Simulation summary

At the optB88-vdW level, oxygen at a substitutional site (O(C)) in orthorhombic carbon [Fmmm] (on 1 of 48 sublattice sites) shows a calculated gap between filled and empty levels of 0.000 eV.
According to PET-OMat-S+D3(BJ) (machine-learned potential), a neutral S vacancy (site 2 of 3) in W2S3Te [P3m1] (24-atom cell, from the pure elements) has a formation energy of 3.78 eV.
At the HSE06@PBE level, a freestanding sheet of γ-gallium selenide (4 layers thick) shows a calculated smallest direct gap of 1.821 eV. As measured, GaSe (R3m) has a band gap of 3.5 eV (film, doped, 1 layer, 77 K, Scanning tunnelling spectroscopy).
According to DFT-PBEsol, monoclinic TiTaGe2Si2(100) [C2] (6.4 Å slab) has a density of states within about 0.2 eV of the Fermi level of 0.551 states/eV per atom.
According to DFT (LDA), trigonal CoZnOS(11-20) [P3m1] (5.2 Å slab) has a density of states within about 0.2 eV of the Fermi level of 0.621 states/eV per atom, a spin polarisation near the Fermi level of -99.09 % and a largest spin moment on one atom of 2.469 μB.
According to DFT (LDA), monoclinic Co3FeNi2P4 [Pm] has a density of states within about 0.4 eV of the Fermi level of 0.445 states/eV per atom, a spin polarisation near the Fermi level of -17.79 % and a largest spin moment on one atom of 0.565 μB.
At the DFT (LDA) level, a neutral indium-site vacancy (V(In)) (site 2 of 3) in rhombohedral In3AlO6 [R3] (40 atoms/cell) shows a net spin moment of the cell of 2.999 μB and a largest spin moment on one atom of 0.314 μB.
According to MACE-MPA-0 (machine-learned potential), a neutral lithium-site vacancy (V(Li)) (next to 8 Li) in cubic lithium antimonide (supercell of 64 atoms, under lithium-rich conditions) has a formation energy of 0.43 eV.
According to DFT (LDA), SiSn [F-43m] has a formation energy of 0.14 eV per atom.
At the DFT-PBEsol level, a substitutional cobalt impurity at the copper site (Co(Cu)) in MoSi2-type Hf2Cu [I4/mmm] (doped at 1 in 9, biaxially strained by -0.8% in the (001) plane) shows a lattice constant a of 3.109 Å, a lattice constant c of 11.04 Å, a mean distance from the doped site to its 12 nearest neighbours of 2.889 Å and a change in volume per atom of -0.696 %.
At the rev-vdW-DF2 level, a freestanding sheet of 3R-zinc indium sulfide (1 layer thick) (remark: doubtful) shows a work function of 4.45 eV.
At the DFT-PBEsol level, trigonal SnSi7 [P3m1] shows a density of states within about 0.4 eV of the Fermi level of 0.100 states/eV per atom.